Simulation summary

Crystal  Symmetry  Case  Functional  Remark  Result  observed
Rh8Ge  No. 139  -3% equibiaxial strain in (110)  PBEsol  -  density of states within about 0.2 eV of the Fermi level 1.364 states/eV per atom; energy relative to the unstrained cell 24.77 meV/atom; mean in-plane stress, positive in tension -10.84 GPa  -
NiTa2TiSi4  No. 25  external pressure of 6 GPa  HSE06  -  volume 14.0 Å³ per atom  -
andalusite (Al2SiO5)  -  [100], [001] shear strain component = +5.4%  r2SCAN0  -  theoretical smallest direct gap 7.901 eV  unstrained Al2SiO5 (andalusite, Pnnm): band gap = 9.2 eV (300 K, normal-incidence specular reflectance)
HgPbMn2Te4  C2/m  -  r2SCAN  -  energy of formation -0.38 eV per atom  -
RuVHf2  No. 123  -  r2SCAN  not the ground state  bulk modulus 158 GPa  -
SnAg2CaTe4  No. 121  -  mBJ  -  theoretical smallest direct gap 1.268 eV  -
C3I3N3  R-3c  -  r2SCAN+rVV10  -  mean electron mass 1.19 electron masses  -
CsAlSe2  C2/c  -  PBEsol  -  lowest optical phonon at the zone centre (negative if imaginary) 30.10 cm⁻¹; mean electronic relative permittivity 4.120; long-wavelength refractive index (mean over directions) 2.030  -
Kr  No. 229  external pressure of 3 GPa  r2SCAN+D3(BJ)  -  volume 34.2 Å³ per atom  -
MgP2  No. 64  -  r2SCAN  -  energy of formation -0.47 eV per atom  -
SnRh6Mo  No. 123  +2% equibiaxial strain in (001)  r2SCAN  -  density of states within about 0.2 eV of the Fermi level 0.628 states/eV per atom; energy relative to the unstrained cell 13.22 meV/atom; mean in-plane stress, positive in tension 7.125 GPa  -
Au3Pd2La2  No. 12  -  PBEsol  -  volume 20.9 Å³ per atom  -
SiGeO4  I-4  +1.8% shear strain between [100] and [001]  r2SCAN  -  mean electron mass 0.54 electron masses  -
Ru3Ir  No. 12  -  SevenNet-0 (machine-learned potential)  -  energy of formation -0.03 eV per atom  -
ZnCd3S2Te2  No. 6  -  HSE06  -  density 5.230 g/cm³; mean distance to the nearest neighbour 2.530 Å; lattice constant a 7.481 Å; lattice constant b 4.325 Å; lattice constant c 7.523 Å; β of the conventional cell 109.7 °  -
Co2BaH6  No. 191  -  WC  -  density of states within about 0.2 eV of the Fermi level 0.320 states/eV per atom; spin polarisation near the Fermi level -53.11 %; largest spin moment on one atom 0.955 μB  -
low cristobalite (SiO2)  -  -  PBEsol  -  lowest optical phonon at the zone centre (negative if imaginary) 45.16 cm⁻¹; mean electronic relative permittivity 2.254; long-wavelength refractive index (mean over directions) 1.501; birefringence (extraordinary less ordinary index) -0.004  electronic permittivity = 2.2 (along c), refractive index = 1.487 (low-cristobalite, at 589 nm, 298 K, synthetic, mean index, white light, immersion), size of the birefringence = 0.003 (β-cristobalite (low), at 589 nm)
Co2RuTa  No. 139  -  r2SCAN  -  lattice constant a 3.707 Å; lattice constant c 7.413 Å; density 13.04 g/cm³; mean distance to the nearest neighbour 2.621 Å; shortest distance from Ru to its first shell of neighbours 2.621 Å; longest distance from Ru to its first shell of neighbours 2.621 Å  -
InTlCl6  No. 5  -2.4% equibiaxial strain in (001)  rev-vdW-DF2  doubtful  hole mass (harmonic mean over directions) 2.212 m_e  -
Cu3Ni3Mn  No. 107  -  MACE-MPA-0 (machine-learned potential)  without LO-TO splitting  top optical phonon 261 cm⁻¹  -
CdAg3  No. 221  -  PBEsol  -  density 10.43 g/cm³; mean distance to the nearest neighbour 2.906 Å; lattice constant a 4.110 Å; mean distance from the Cd site to its 12 nearest neighbours 2.906 Å  -
SnNbZrS6  No. 8  -  rev-vdW-DF2  -  volume 21.7 Å³ per atom  -
Sn2Cs2O5  No. 12  -  r2SCAN  -  energy of formation -1.71 eV per atom  -
Sn2CaSe3  No. 164  -  PBEsol  -  elastic constant C33 82.61 GPa; elastic constant C44 46.43 GPa; median energy of the optical transitions 2.851 eV; Poisson's ratio (Hill average) 0.264; longitudinal speed of sound in a polycrystal 4.201 km/s; transverse speed of sound in a polycrystal 2.378 km/s  -